When ilmenite-type CdSnO3 is calculated with Boltzmann equation in r2SCAN, the relative coherence contribution to the lattice thermal conductivity at 300 K (BTE, r2SCAN) is 2.85 %, the κ_ph anisotropy ratio (max/min, 300 K, r2SCAN-BTE) is 1.46, the minimum over directions of the lattice thermal conductivity κ_l at 300 K from r2SCAN Boltzmann transport is 6.38 W m-1 K-1, the average frequency-normalised phonon linewidth at 300 K (Boltzmann transport, r2SCAN) is 1.71 % and the κ_l,avg (300 K, phonon BTE, r2SCAN) is 8.32 W m-1 K-1.

When SrGa2O4 [P21/c, No. 14] is calculated with Boltzmann equation in r2SCAN, the relative coherence contribution to the lattice thermal conductivity at 300 K (BTE, r2SCAN) is 30.85 % and the average frequency-normalised phonon linewidth at 300 K (Boltzmann transport, r2SCAN) is 2.64 %.

We ran Boltzmann equation in r2SCAN on Zn2Sn2AsP3 [C2, No. 5] and found that its relative coherence contribution to the lattice thermal conductivity at 300 K (BTE, r2SCAN) is 0.27 %, its κ_ph anisotropy ratio (max/min, 300 K, r2SCAN-BTE) is 1.11, its minimum over directions of the lattice thermal conductivity κ_l at 300 K from r2SCAN Boltzmann transport is 24.42 W m-1 K-1, its r2SCAN average phonon linewidth-to-frequency ratio at 300 K is 0.6 % and its κ_l,avg (300 K, phonon BTE, r2SCAN) is 25.64 W m-1 K-1. Experiment gives ZnSnP1.5As0.5 (alloy, I-42d) a thermal conductivity of 2.2 W/(m K) (300 K, flash thermal diffusivity).

We ran Boltzmann equation in r2SCAN+rVV10 on ZnInAsTe [R3m] and found that its relative coherence contribution to the lattice thermal conductivity at 300 K (BTE, r2SCAN) is 0.59 %, its κ_ph anisotropy ratio (max/min, 300 K, r2SCAN-BTE) is 1.24, its minimum over directions of the lattice thermal conductivity κ_l at 300 K from r2SCAN Boltzmann transport is 10.56 W m-1 K-1, its average frequency-normalised phonon linewidth at 300 K (Boltzmann transport, r2SCAN) is 1.57 % and its mean phonon thermal conductivity κ_ph at 300 K calculated using r2SCAN with van der Waals corrections is 12.3 W m-1 K-1.

We ran Boltzmann equation in r2SCAN+rVV10 on stannite Ag2ZnSnS4 and found that its relative coherence contribution to the lattice thermal conductivity at 300 K (BTE, r2SCAN) is 11.91 %, its κ_ph anisotropy ratio (max/min, 300 K, r2SCAN-BTE) is 2.12, its minimum over directions of the lattice thermal conductivity κ_l at 300 K from r2SCAN Boltzmann transport is 0.66 W m-1 K-1, its average frequency-normalised phonon linewidth at 300 K (Boltzmann transport, r2SCAN) is 4.72 % and its mean phonon thermal conductivity κ_ph at 300 K calculated using r2SCAN with van der Waals corrections is 1.16 W m-1 K-1.

We ran Boltzmann equation in r2SCAN on famatinite-type Cu3AsSe4 and found that its relative coherence contribution to the lattice thermal conductivity at 300 K (BTE, r2SCAN) is 3.01 % and its average frequency-normalised phonon linewidth at 300 K (Boltzmann transport, r2SCAN) is 3.02 %.

When ordered MgTe0.8S0.2 [I-4m2, No. 119] is calculated with Boltzmann equation in r2SCAN+rVV10, the relative coherence contribution to the lattice thermal conductivity at 300 K (BTE, r2SCAN) is 1.00 %, the κ_ph anisotropy ratio (max/min, 300 K, r2SCAN-BTE) is 1.54, the minimum over directions of the lattice thermal conductivity κ_l at 300 K from r2SCAN Boltzmann transport is 5.59 W m-1 K-1, the average frequency-normalised phonon linewidth at 300 K (Boltzmann transport, r2SCAN) is 0.90 % and the κ_l,avg (300 K, phonon BTE, r2SCAN) is 7.62 W m-1 K-1.

When chalcopyrite CuGaTe2 [I-42d] is calculated with Boltzmann equation in r2SCAN, the relative coherence contribution to the lattice thermal conductivity at 300 K (BTE, r2SCAN) is 1.00 %, the κ_ph anisotropy ratio (max/min, 300 K, r2SCAN-BTE) is 1.00, the minimum over directions of the lattice thermal conductivity κ_l at 300 K from r2SCAN Boltzmann transport is 11.82 W m-1 K-1, the average frequency-normalised phonon linewidth at 300 K (Boltzmann transport, r2SCAN) is 1.00 % and the orientationally averaged κ_lat at 300 K from r2SCAN is 11.8 W m-1 K-1. In experiments on it, the thermal conductivity is 0.064 W/(cm K), or 6.4 W/(m K) (chalcopyrite).

When CsLaZnTe3 [Cmcm] is calculated with Boltzmann equation in r2SCAN, the relative coherence contribution to the lattice thermal conductivity at 300 K (BTE, r2SCAN) is 12.87 %, the κ_ph anisotropy ratio (max/min, 300 K, r2SCAN-BTE) is 4.31, the minimum over directions of the lattice thermal conductivity κ_l at 300 K from r2SCAN Boltzmann transport is 0.27 W m-1 K-1, the average frequency-normalised phonon linewidth at 300 K (Boltzmann transport, r2SCAN) is 3.94 % and the orientationally averaged κ_lat at 300 K from r2SCAN is 0.70 W m-1 K-1.

We ran Boltzmann equation in r2SCAN on spinel ZnIn2O4 and found that its relative coherence contribution to the lattice thermal conductivity at 300 K (BTE, r2SCAN) is 2.38 %, its κ_ph anisotropy ratio (max/min, 300 K, r2SCAN-BTE) is 1.00, its lattice thermal conductivity along the least conductive direction at 300 K (r2SCAN) is 18.2 W m-1 K-1, its average frequency-normalised phonon linewidth at 300 K (Boltzmann transport, r2SCAN) is 1.50 % and its κ_l,avg (300 K, phonon BTE, r2SCAN) is 18.20 W m-1 K-1.

When La2ReO5 [I4/m, No. 87] is calculated with Boltzmann equation in r2SCAN, the relative coherence contribution to the lattice thermal conductivity at 300 K (BTE, r2SCAN) is 6.56 %, the κ_ph anisotropy ratio (max/min, 300 K, r2SCAN-BTE) is 1.03, the minimum over directions of the lattice thermal conductivity κ_l at 300 K from r2SCAN Boltzmann transport is 6.05 W m-1 K-1, the r2SCAN average phonon linewidth-to-frequency ratio at 300 K is 2.7 % and the κ_l,avg (300 K, phonon BTE, r2SCAN) is 6.12 W m-1 K-1.

We ran Boltzmann equation in r2SCAN on PrGeH [Cmcm, No. 63] and found that its relative coherence contribution to the lattice thermal conductivity at 300 K (BTE, r2SCAN) is 0.74 % and its r2SCAN average phonon linewidth-to-frequency ratio at 300 K is 0.7 %.